| compound | symmetry | case | functional | remark | result | measured |
|---|---|---|---|---|---|---|
| Y2O3 | Pbcn | at 15 GPa | r2SCAN | - | atomic volume 13 Å³ per atom | Y2O3 (Ia-3) at ambient pressure: volume 14.91 Å³/atom (diffraction) |
| Y3LuSb2Te2 | Cm | - | PET-OMAD-S (machine-learned potential) | doubtful: the reference from which the result counts may be unsound | mixing energy relative to Y2SbTe and Lu2SbTe in the R-3m structure 12.51 meV/atom | - |
| Ga2AgLiTe4 | I-4 | - | r2SCAN | - | atomic volume 30 Å³ per atom | - |
| Bi3SbSe6 | R3m | - | PET-OMAD-S+D3(BJ) (machine-learned potential) | without LO-TO splitting | ω_max(Γ) 204 cm⁻¹ | - |
| ordered CaSe0.25Te0.75 | Cmmm | - | r2SCAN | - | lattice parameter a 8.890 Å; b 12.56 Å; cell parameter along the c axis 4.440 Å; D_calc 4.167 g/cm3; mean nearest-neighbour distance 3.106 Å | - |
| CaAg2Ga4 | I4/mmm | - | LDA | - | calculated band gap 0.0 eV | - |
| Mo2YLaN6 | Pm | -1.2% axial strain in the [001] direction | PBEsol | doubtful | orientationally averaged electronic relative permittivity εr,∞ 8.104; long-wavelength refractive index n∞ averaged over polarisation directions 2.847 | - |
| GaInZn2Ag4 | Cmmm | - | r2SCAN | - | minimum optical phonon frequency ω_min at the Γ point (imaginary modes negative) 27.07 cm⁻¹ | - |
| Ga2HgPdLa | F222 | - | HSE06 | - | calculated band gap 0.0 eV | - |
| Sc3Te2Se | P-3m1 | - | AM05 | - | ΔEf -1.3 eV atom⁻¹ | - |
| Y4Si3GeO14 | Pm | - | HSE06 | - | calculated band gap 6.5 eV | - |
| Al7Ba2Ge | P-4m2 | - | OFR2 | - | atomic volume 23 Å³ per atom | - |
| Pt2FeV | P4/mmm | - | PET-OMat-S (machine-learned potential) | - | ΔEf -0.4 eV atom⁻¹ | - |
| ZnNa2SiS2Se2 | Fmm2 | (010) biaxial strain, ε = +2.4% | SCAN0 | - | calculated band gap 3.0 eV | - |
| RuPdCaSi2 | I-4m2 | - | PBEsol | - | ΔEf -0.8 eV atom⁻¹ | - |
| Zn3Cd2In2S8 | F222 | -3.6% biaxial strain in the (001) plane | PBEsol | - | minimum optical phonon frequency ω_min at the Γ point (imaginary modes negative) 35.54 cm⁻¹ | - |
| α-germanium selenide | - | +0.5% axial strain in the [010] direction | sX-LDA | - | calculated minimum direct energy gap 1.153 eV | unstrained GeSe (Pnma): smallest direct gap 1.15 eV (single crystal, room-temperature absorption) |
| LaCo2Sb2 | Fmmm | - | PBEsol | - | net magnetization 0.3 μ_B/atom | - |
| Cs2SeI4 | I4/mmm | - | optB88-vdW | - | ΔEf -1.2 eV atom⁻¹ | - |
| ordered Zr1.5Ti0.5N | Amm2 | - | TM | - | atomic volume 15 Å³ per atom | - |
| Al3Pd2CuZr3 | P-62m | - | r2SCAN | - | atomic volume 17 Å³ per atom | - |
| orthorhombic CsPbBr3 | Pnma | +1.6% uniaxial strain along [010] | PBEsol | without LO-TO splitting | ω_max(Γ) 145 cm⁻¹ | - |
| CdGe2As2 | R-3m | - | rVV10 | - | ΔEf 0.0 eV atom⁻¹ | - |
| Al2InAs3 | Imm2 | (001) biaxial strain, ε = -1.2% | HSE12 | - | calculated band gap 2.2 eV | - |
| ZnK2SiS4 | I-4 | - | mBEEF | - | atomic volume 25 Å³ per atom | - |
| In2LaRbCl6 | R3 | - | PBEsol | - | ΔEf -1.7 eV atom⁻¹ | - |
| Sr4B2O6BrCl | P3m1 | - | r²SCAN+D3(BJ)-ATM | - | ΔEf -3.1 eV atom⁻¹ | - |
| VZrN2 | Pmma | - | r2SCAN | - | ΔEf -1.4 eV atom⁻¹ | - |
| Hg6CdTe7 | R3m | - | PBEsol | without LO-TO splitting | ω_max(Γ) 149 cm⁻¹ | - |
| Ag2CaTe2 | P-3m1 | - | vdW-DF3-opt2 | - | stiffness matrix element C33 71.95 GPa; stiffness matrix element C44 12.65 GPa; Poisson's ratio νH in the Hill approximation 0.359; polycrystalline longitudinal sound velocity 3.288 km s⁻¹; vt (polycrystal) 1.544 km s⁻¹; Debye temperature derived from elastic moduli 172.3 K | - |
| Bi2Ba2O2S3 | C2/m | - | HSE06 | - | ΔEf -1.6 eV atom⁻¹ | - |
| PtTiCaSrO6 | I-4 | - | SCAN+rVV10 | doubtful: the cell and its end members may not have kept one structure | mixing energy relative to Sr2TiPtO6 and Ca2TiPtO6 in the I4/m structure 6.285 meV/atom | - |